Ca<sub>2</sub>LaYGa<sub>4</sub>Si<sub>4</sub> [C2/m] (keeping the Ca<sub>2</sub>LaYAl<sub>4</sub>Si<sub>4</sub> lattice) was studied in r²SCAN, where its mean distance to the nearest neighbour equals 2.650 Å and its mean distance from the Ga site to its 3 nearest neighbours equals 2.434 Å.

Within r²SCAN, UPSe [P4/nmm] (uniaxial ε_[001] = +2.4%, ε<sub>⊥</sub> = 0) is found to have a density of states within about 0.2 eV of the Fermi level of 0.847 states/eV per atom, a spin polarisation near the Fermi level of 84.98 %, a largest spin moment on one atom of 2.435 μB, an energy relative to the unstrained cell of 3.740 meV/atom and a uniaxial stress, positive in tension of 2.386 GPa. Experiment gives unstrained UPSe (P4/nmm) an ordered moment of 1.35 μB (for U, 4 K, neutron powder diffraction).

LaVS4 [I41/a] was studied in optPBE-vdW, where its elastic Debye temperature equals 246.1 K.

Within rigid-ion Morse (force field), CoSnO<sub>3</sub> [R-3] (-1% axial strain in the [0001] direction) is found to have an energy relative to the unstrained cell of 0.702 meV/atom and a uniaxial stress, positive in tension of -1.910 GPa.

Within PBEsol, CaGeO3 wollastonite [P-1] (+2.4% biaxial strain in the (001) plane, other dimensions held) is found to have an energy relative to the unstrained cell of 9.259 meV/atom and a mean in-plane stress, positive in tension of 4.434 GPa.

K<sub>2</sub>Li<sub>2</sub>HfS<sub>4</sub> [C2/m] was studied in HSE06 (remark: doubtful), where its mean electron mass equals 0.54 electron masses.

Within MACE-MPA-0 (machine-learned potential), KYSiSe<sub>2</sub>S<sub>2</sub> [P2<sub>1</sub>] is found to have an energy of formation of -1.34 eV per atom.

K<sub>2</sub>NaUBr<sub>6</sub> [Fm-3m] was studied in SevenNet-0 (machine-learned potential), where its volume equals 38.6 Å³ per atom.

GaAl<sub>5</sub>P<sub>6</sub> [P31m] (uniaxial ε_[11-20] = +1%, ε<sub>⊥</sub> = 0) was studied in GFN1-xTB (tight binding), where its energy relative to the unstrained cell equals 0.817 meV/atom and its uniaxial stress, positive in tension equals 1.161 GPa.

Ta<sub>2</sub>Ge [I4/mmm] was studied in PBEsol, where its bulk modulus equals 199 GPa.

NaRhF6 [R-3] was studied in r²SCAN (remark: doubtful: the cells may be in different spin or electronic states, so their differences needn't come from the stated change), where its density of states within about 0.2 eV of the Fermi level equals 0.687 states/eV per atom.

In6NSb5 [Pmm2] was studied in PET-OMAD-S (machine-learned potential), where its lowest optical phonon at the zone centre (negative if imaginary) equals 26.90 cm⁻¹.

Within LDA, KZrS2 [R-3m] is found to have an energy of formation of -1.85 eV per atom.

Mn<sub>2</sub>CuGaN [P4/mmm] was studied in PBEsol (remark: not the ground state), where its reflectance at 589 nm equals 45.92 %, its refractive index at 589 nm equals 3.434, its extinction coefficient at 589 nm equals 2.395, its refractive index at 193 nm equals 1.367 and its extinction coefficient at 193 nm equals 2.264.

AsO2 [Pmna] was studied in HSE06+D3(BJ), where its theoretical band gap equals 0.00 eV.

Within HSE06, MgIn<sub>2</sub>SnO<sub>6</sub> [P-6m2] is found to have a volume of 12.6 Å³ per atom.

Within r²SCAN, Ba<sub>2</sub>AgB<sub>2</sub>O<sub>6</sub> [C2/m] is found to have a lattice constant a of 10.58 Å, a lattice constant b of 5.180 Å, a lattice constant c of 6.351 Å, a density of 5.280 g/cm³, a mean distance to the nearest neighbour of 1.680 Å and a β of the conventional cell of 115.3 °.

Nb3Mn5Co3Zn [P3m1] was studied in SevenNet-l3i5 (machine-learned potential), where its volume equals 12.9 Å³ per atom.

Within B1WC, Na<sub>4</sub>MgSi<sub>2</sub>Se<sub>6</sub> [C2] is found to have a theoretical band gap of 3.78 eV. As measured, it has a band gap of 2.85 eV (monoclinic).

Ge3SiC6 [R3m] was studied in rev-vdW-DF2, where its volume equals 10.9 Å³ per atom.

Within r²SCAN, Al<sub>5</sub>Te<sub>6</sub> [C2/m] is found to have a lowest optical phonon at the zone centre (negative if imaginary) of 68.79 cm⁻¹.

PdSBr [C2/m] ((001) plane strained biaxially by +3%) was studied in r²SCAN+rVV10, where its lattice constant a equals 13.29 Å, its lattice constant b equals 3.540 Å, its lattice constant c equals 7.211 Å, its density equals 5.114 g/cm³, its mean distance to the nearest neighbour equals 2.303 Å and its shortest distance from Br to its first shell of neighbours equals 2.507 Å.

Ta<sub>3</sub>Co<sub>7</sub>NiAl [P3m1] was studied in HSE06 (remark: doubtful), where its energy of formation equals -0.18 eV per atom.

K<sub>3</sub>ClBr<sub>2</sub> [P-3m1] was studied in HSE06, where its volume equals 35.3 Å³ per atom.

Within r²SCAN, Ge2Sb2Se5 [Cm] (+1% uniaxial strain along [100]) (remark: doubtful: the cells may differ in a second way, such as a distortion that only some of them made, so their differences needn't come from the stated change) is found to have a volume of 26.6 Å³ per atom.

Within PET-OMAD-S+D3(BJ) (machine-learned potential), C<sub>7</sub>H<sub>5</sub>N [Pc] is found to have an energy of formation of 0.20 eV per atom.

MgSn<sub>5</sub>O<sub>6</sub> [P4mm] (under 3 GPa) was studied in rev-vdW-DF2 (remark: doubtful: the gap is so narrow that the bands may be inverted), where its mean electron mass equals 0.30 electron masses.

Within r²SCAN, K<sub>4</sub>InBrCl<sub>4</sub> [Cm] is found to have a shortest distance from In to its first shell of neighbours of 3.171 Å and a longest distance from In to its first shell of neighbours of 3.260 Å.

Within HSE06, AgZnNbO<sub>4</sub> [I-4] ((001) plane strained biaxially by +1.5%) is found to have a mean electron mass of 0.62 electron masses.

BaZnSb<sub>2</sub> [P4/nmm] ((001) plane strained biaxially by +1.6%) was studied in r²SCAN, where its volume equals 31.0 Å³ per atom.

Within PBEsol, V<sub>3</sub>Se<sub>4</sub> [P-1] (+2.25% axial strain in the [100] direction) is found to have a lattice constant a of 3.303 Å, a lattice constant b of 6.057 Å, a lattice constant c of 6.896 Å, a density of 6.449 g/cm³, a mean distance to the nearest neighbour of 2.463 Å and a shortest distance from Se to its first shell of neighbours of 2.415 Å.

Al<sub>4</sub>AsSb<sub>3</sub> [Pc] was studied in HSE06, where its density equals 4.121 g/cm³, its mean distance to the nearest neighbour equals 2.565 Å, its lattice constant a equals 7.401 Å, its lattice constant b equals 8.555 Å, its lattice constant c equals 7.396 Å and its β of the conventional cell equals 109.4 °.